First-principles data

With vdW-DF-C09, we obtain for SrSnHf2O6 (space group P4/mmm) a volume per atom of 13.9 A^3/atom.

With r²SCAN, we obtain for HfZr2MoC2N2 (space group #8) (+0.75% (001) biaxial strain) a volume per atom of 12.5 A^3/atom.

Calculations on Ti3Nb2Ru5 (space group #10) (+1.6% axial strain along [100] at fixed cross-section) with PBEsol yield a N(E) within ~0.2 eV of EF of 0.698 states/eV per atom, an elastic strain energy of 3.741 meV atom⁻¹ and an applied uniaxial stress (σ > 0 for tension) of 5.716 GPa.

With PBE, we obtain for ScTaBO (space group #187) (remark: doubtful: it includes the strain energy of another functional's geometry) an enthalpy of formation of -1.22 eV/atom.

With r2SCAN+rVV10, we obtain for LuNbO2Se2 (space group P-4m2) a calculated energy gap of 0.00 eV.

Calculations on TiSi2C3 (space group #156) with LDA yield a calculated energy gap of 0.60 eV.

With SevenNet-0 (machine-learned potential), we obtain for BaHfO2F2 (space group #160) (remark: without LO-TO splitting) a highest-frequency Γ mode without LO–TO splitting of 689 cm⁻¹.

Calculations on PbCdSeTe (space group #160) with PBEsol yield a theoretical density of 7.927 g cm⁻³, a mean nearest-neighbour distance of 2.946 Å, a unit-cell parameter a of 4.280 Å, a length of lattice vector c of 20.84 Å and a mean Cd-site bond distance (CN = 6) of 2.932 Å.

Calculations on In8N5P3 (space group #156) (ε_biax = +3% in the (0001) plane, all other strains zero) with PBE yield an elastic strain energy of 18.56 meV atom⁻¹ and a mean in-plane stress (negative in compression) of 4.999 GPa.

Calculations on MgSn2GeO4 (space group #8) with LDA (remark: doubtful: it includes the strain energy of another functional's geometry) yield an enthalpy of formation of -1.73 eV/atom.

With PBE, we obtain for Sn2GeSiSe8 (space group #35) a N(E) within ~0.4 eV of EF of 0.414 states/eV per atom.

With WC, we obtain for Mn (space group #139) (at 6 GPa) (remark: doubtful: it includes the strain energy of another functional's geometry) an enthalpy referenced to the body-centred cubic phase of -82.74 meV atom⁻¹.

With PET-OMAD-S (machine-learned potential), we obtain for Co4HfZrSi4 (space group #12) (+1% (100) biaxial strain) a volume per atom of 13.2 A^3/atom.

With MACE-MPA-0 (machine-learned potential), we obtain for Hf2Zr3O10 (space group I4/mmm) a K0 of 237 GPa.

With HSE06@PBE, we obtain for Bi2Se3 (space group Pnma) (-2.4% biaxial strain in the (010) plane) a calculated energy gap of 1.16 eV. Measurements on unstrained Bi2Se3 (phase not stated) find a band gap of 0.3 eV (direct).

With HSE06@PBE, we obtain for Sn2HfSiO8 (space group #160) a calculated minimum direct band gap of 4.718 eV.

With PBE+D3(BJ), we obtain for Se (space group P3121) (+2% biaxial strain in the (0001) plane, other dimensions held) a mean nearest-neighbour distance of 2.436 Å, a d_min(Se–first shell) of 2.436 Å and a longest Se–X distance (X = first-shell neighbor) of 2.436 Å.

With PBE, we obtain for HfZrNbN3 (space group #44) (+2.25% (100) biaxial strain) a unit-cell parameter a of 3.146 Å, a b of 4.605 Å, a length of lattice vector c of 9.867 Å, a theoretical density of 9.401 g cm⁻³, a mean nearest-neighbour distance of 2.254 Å and a d_min(Zr–first shell) of 2.276 Å.

Calculations on PbRu3O8 (space group #65) (-1% (001) biaxial strain) with PBEsol yield a calculated energy gap of 0.00 eV.

With PBE, we obtain for In2NAs (space group #160) a unit-cell parameter a of 3.938 Å, a length of lattice vector c of 39.75 Å, a theoretical density of 5.945 g cm⁻³, a mean nearest-neighbour distance of 2.348 Å, a d_min(As–first shell) of 2.569 Å and a longest As–X distance (X = first-shell neighbor) of 2.696 Å.

With rigid-ion Morse (force field), we obtain for Zr3TiO8 (space group #115) (at 7.5 GPa) (remark: doubtful) a volume per atom of 10.5 A^3/atom.

With PBEsol, we obtain for tetragonal ZrO2 (+2% axial strain along [110] at fixed cross-section) a mean nearest-neighbour distance of 2.084 Å, a d_min(O–first shell) of 2.084 Å and a longest O–X distance (X = first-shell neighbor) of 2.084 Å.

Calculations on AlGa3As4 (space group Cm) (Cm order with 46% unlike pairs) with PET-OMAD-S (machine-learned potential) yield an enthalpy of formation of -0.33 eV/atom.

With PBEsol, we obtain for MnHfO3 (space group #161) (remark: not the ground state) a volume per atom of 11.8 A^3/atom.

Calculations on zinc-blende InP (+2.4% axial strain along [001] at fixed cross-section) with PBE+D3(BJ) (remark: without LO-TO splitting) yield a highest-frequency Γ mode without LO–TO splitting of 288 cm⁻¹. Experimentally, unstrained InP (zinc blende (B3), F-43m) has a highest zone-centre phonon of 306.9 cm⁻¹ (confocal micro-Raman).

Calculations on SnSi3O8 (space group Pmmm) (+1% biaxial strain in the (001) plane) with CHGNet 0.3.0 (machine-learned potential) yield an elastic strain energy of 3.979 meV atom⁻¹ and a mean in-plane stress (negative in compression) of 6.718 GPa.

Calculations on CdInAlO4 (space group R3m) with SevenNet-0 (machine-learned potential) yield a frequency of the lowest Γ-point optical mode (negative values denote imaginary frequencies) of 66.53 cm⁻¹.

Calculations on Li2GeMoO6 (space group #148) (at 4 GPa) with PBEsol yield a calculated minimum direct band gap of 2.622 eV.

Calculations on NaAgSe (space group #129) (-0.75% (001) biaxial strain) with LDA yield an elastic strain energy of 0.614 meV atom⁻¹ and a mean in-plane stress (negative in compression) of -0.570 GPa.

With r²SCAN, we obtain for LaYN2 (space group #123) a calculated energy gap of 0.00 eV.

With PBE+U, we obtain for h-ScMnO3 a max. atomic spin moment ms of 3.810 μB. As measured, it has an ordered moment of 4 μB (hexagonal, for Mn, 4.2 K, approximate).

Calculations on CrFeIr4Ge2 (space group #166) with PBE yield a calculated energy gap of 0.00 eV.